DFT results

TaC (tantalum carbide) (space group P-62m) ((10-10) plane strained biaxially by -2%) was studied in GGA-PBEsol, where its average volume per atom equals 11.8 Å^3/atom. When unstrained TaC (Fm-3m) is measured, the volume is 11.04 Å³/atom (diffraction). ordered SrPtSi0.5Ge2.5 (space group Amm2) was studied in MACE-MPA-0 (machine-learned potential), where its average volume per atom equals 20.7 Å^3/atom. Within HSE06, Sc2TaCo intermetallic (space group Imm2) is found to have an average volume per atom of 18.1 Å^3/atom. D019 Ti3In was studied in MACE-MPA-0 (machine-learned potential), where its average volume per atom equals 18.1 Å^3/atom. Mg2LaSi2 (magnesium lanthanum silicide) (space group P4/mmm) was studied in r²SCAN, where its average volume per atom equals 21.6 Å^3/atom. YInCl6 (yttrium indium chloride) (space group C2/m) was studied in r2SCAN+D3(BJ), where its average volume per atom equals 28.2 Å^3/atom. Within rVV10, C7H5Br2NO2 (space group P-1) (+3% uniaxial deformation along [001]) is found to have an average volume per atom of 12.0 Å^3/atom. When unstrained C7H5Br2NO2 (P-1) is measured, the volume is 12.35 Å³/atom (293 K, diffraction). Within LDA, HfNb2MoC4 (hafnium niobium molybdenum carbide) (space group C2/m) (+1.5% uniaxial deformation along [001]) is found to have an average volume per atom of 10.9 Å^3/atom.